Computed values

formula  space group  measured  method  mean atomic volume [Å³ per atom]
La4Pt3Ge4  No. 8  -  DFT (r2SCAN)  24.7
CaMnGa2Si  No. 129  -  DFT (r2SCAN)  18.8
NaAuCl2  C2/m  -  HSE06+D3  24.8
RbTlBr3  No. 225  -  HSEsol  38.1
LuNiSi2  Cmcm  -  DFT-PBE  15.7
Ba2CO4  No. 62  -  DFT (r2SCAN)  14.1
Mn2NiPd  No. 139  -  DFT (r2SCAN)  13.3
Hg2MoSe2  No. 194  -  HSEsol  21.8
BaSiN2  No. 15  BaSiN2 (Cmce): volume 15.09 Å³/atom (150 K, diffraction)  hybrid DFT (HSE06)  16.2
CuCl2  Pnnm  CuCl2 (C2/m): volume 21.92 Å³/atom (diffraction)  r2SCAN+rVV10  21.0
sodium cuprate(III)  No. 12  volume 11.44 Å³/atom (diffraction)  r2SCAN+rVV10  11.1
Sr2ZnSb2  No. 72  -  DFT-PBE  32.4
YCo3Zn2  No. 191  -  DFT (r2SCAN)  14.7
CuFe(CN)3  No. 2  -  DFT (r2SCAN)  15.9
Li3Fe2PdF12  P21/c  -  r2SCAN+U  11.1
LuSbO4  No. 13  -  DFT (r2SCAN)  12.4
AuTeCl7  No. 2  volume 28.47 Å³/atom (diffraction)  r2SCAN+D4  28.7
hP12-tungsten diboride  -  volume 8.91 Å³/atom (diffraction)  DFT (r2SCAN)  9.1
Pb2MgF6  No. 4  -  r2SCAN+rVV10  13.5
CaV2O5  No. 63  -  DFT (r2SCAN)  14.4
Na2MgSnSe4  No. 31  -  r2SCAN+rVV10  29.6
sodium calcium orthosilicate  No. 82  Na2CaSiO4 (P213): volume 13.08 Å³/atom (diffraction)  DFT (r2SCAN)  14.2
As2S  No. 24  -  DFT (r2SCAN)  25.8
Ca2Pd2Zn  Immm  -  DFT (r2SCAN)  21.2
double perovskite Mn2FeReO6  -  -  DFT (r2SCAN)  10.4
GdTiSbO6  No. 149  -  DFT (r2SCAN)  12.8
TlNiCl3  No. 194  -  r2SCAN+rVV10  22.5
CuFeF5  P-1  -  r2SCAN+U  12.9
MgTiVO4  No. 91  -  DFT (r2SCAN)  10.7
L21 Pd2TiIn  -  -  DFT (r2SCAN)  16.4
Ni3GeAs5  Pmn21  -  DFT (r2SCAN)  16.1
ZrTi2N3I3  No. 59  -  DFT-PBE  24.9